{"formula": "HfN2OZr", "sg": "I4mm", "case": "+1.5% strain applied along the [110] axis", "xc": "DD-r2SCANH", "calculated minimum direct band gap [eV]": 3.545}
{"formula": "N2OSr3Zn", "sg": "P4/mmm", "xc": "PBEsol", "second-order elastic constant C13 [GPa]": 42.44, "second-order elastic constant C33 [GPa]": 194.6, "second-order elastic constant C44 [GPa]": 30.26, "Poisson's ratio ν_H in the Hill approximation": 0.266, "longitudinal sound velocity v_l (polycrystalline) [km/s]": 5.282, "speed of sound (shear waves, polycrystal) [km/s]": 2.983}
{"formula": "indium monobromide", "sg": "Cmcm", "xc": "rev-vdW-DF2", "ω_max(Γ) of the simulation cell [1/cm]": 92.54}
{"formula": "S5SeSn3", "sg": "R3", "case": "-1.5% strain applied along the [11-20] axis", "xc": "r2SCAN+D3(BJ)", "cell length a [Å]": 6.379, "unit-cell parameter c [Å]": 18.12, "mass per unit volume [g/cm^3]": 4.690, "⟨d_NN⟩ [Å]": 2.565, "minimum first-shell distance around Sn [Å]": 2.549, "largest Sn–ligand distance in the first coordination shell [Å]": 2.684}
{"formula": "PdSn2", "sg": "Pnnm", "xc": "r2SCAN", "DOS within ~0.2 eV of E_F [states/eV per atom]": 0.410}
{"formula": "MgPb2Sn2S5", "sg": "R3m", "xc": "PBEsol", "remark": "without LO-TO splitting", "maximum zone-center phonon frequency (no LO-TO splitting) [1/cm]": 272}
{"formula": "AgAl6La", "sg": "P4/mmm", "case": "cell parameters taken from SrAgAl6", "xc": "PBEsol+D3(BJ)", "DOS within ~0.2 eV of E_F [states/eV per atom]": 0.331}
{"formula": "CdPbS4Sr2", "sg": "P2/m", "xc": "mBEEF", "average electron effective mass [m_e]": 0.32}
{"formula": "LaPtSb", "sg": "P63/mmc", "xc": "PBEsol", "remark": "without LO-TO splitting", "maximum zone-center phonon frequency (no LO-TO splitting) [1/cm]": 189}
{"formula": "Al6CuLa", "sg": "P4/mmm", "xc": "r2SCAN-L", "enthalpy of formation [eV/atom]": -0.34}
{"formula": "InNb5", "sg": "P4/mmm", "xc": "optB88-vdW", "remark": "without LO-TO splitting", "maximum zone-center phonon frequency (no LO-TO splitting) [1/cm]": 219}
{"formula": "ClILi2", "sg": "I-42d", "xc": "r2SCAN+D3(BJ)", "relative permittivity ε_r (electronic contribution, averaged over directions)": 2.810, "isotropically averaged refractive index n(λ → ∞)": 1.676, "optical birefringence (extraordinary minus ordinary)": 0.007}
{"formula": "V7W", "sg": "I4/mmm", "xc": "r2SCAN", "DOS within ~0.2 eV of E_F [states/eV per atom]": 1.506}
{"formula": "Heusler Co2GaMn", "case": "-2% (111) biaxial strain", "experiment": "unstrained Co2GaMn (L21, Fm-3m): ordered moment 3 μB (for Mn)", "xc": "vdW-DF-cx", "DOS within ~0.2 eV of E_F [states/eV per atom]": 0.544, "Fermi velocity averaged over the Fermi surface [10⁵ m/s]": 1.872, "near-E_F spin polarization [%]": 78.34, "largest local spin magnetic moment μ_spin [μ_B]": 2.641}
{"formula": "Co2PtNi", "sg": "I4/mmm", "case": "-2% biaxial strain in the (100) plane", "xc": "r2SCAN", "DOS within ~0.2 eV of E_F [states/eV per atom]": 0.758, "Fermi velocity averaged over the Fermi surface [10⁵ m/s]": 4.050, "near-E_F spin polarization [%]": -64.53, "largest local spin magnetic moment μ_spin [μ_B]": 2.082, "strain energy E_s [meV atom⁻¹]": 5.952, "average in-plane normal stress (+ tensile, − compressive) [GPa]": -3.364}
{"formula": "GePbTe4", "sg": "I422", "xc": "PBEsol", "remark": "without LO-TO splitting", "maximum zone-center phonon frequency (no LO-TO splitting) [1/cm]": 164}
{"formula": "elemental bromine", "sg": "Fmmm", "case": "pressure: 2 GPa", "experiment": "Br (Cmce) at ambient pressure: volume 32.57 Å³/atom (123 K, diffraction)", "xc": "vdW-DF3-opt2", "volume per atom [A^3/atom]": 28.7}
{"formula": "LaNa2S3ScSe", "sg": "Pm", "case": "+1% (010) biaxial strain", "xc": "vdW-DF3-opt2", "volume per atom [A^3/atom]": 23.6}
{"formula": "Ge5N8Sn", "sg": "F-43m", "case": "-1.6% (001) biaxial strain", "xc": "BEEF-vdW", "strain energy E_s [meV atom⁻¹]": 5.561, "average in-plane normal stress (+ tensile, − compressive) [GPa]": -5.066}
{"formula": "Cu3Mg2S4Te", "sg": "R3m", "case": "+1.5% strain applied along the [0001] axis", "xc": "r2SCAN", "cell length a [Å]": 3.823, "unit-cell parameter c [Å]": 49.92, "mass per unit volume [g/cm^3]": 3.903, "⟨d_NN⟩ [Å]": 2.348, "minimum first-shell distance around Te [Å]": 2.745, "largest Te–ligand distance in the first coordination shell [Å]": 2.923}
{"formula": "Pd3W", "sg": "I4/mmm", "case": "+1% strain applied along the [110] axis", "xc": "TM", "volume per atom [A^3/atom]": 14.7}
{"formula": "rock-salt strontia", "sg": "Fm-3m", "experiment": "smallest direct gap 5.79 eV (NaCl structure, 2 K, at X)", "xc": "r2SCAN", "calculated minimum direct band gap [eV]": 3.847}
{"formula": "Ta2W2Cu", "sg": "I4/mmm", "xc": "MACE-MPA-0 (machine-learned potential)", "volume per atom [A^3/atom]": 16.3}
{"formula": "CaSi4Sr", "sg": "I-4m2", "xc": "PET-OMat-S (machine-learned potential)", "volume per atom [A^3/atom]": 22.0}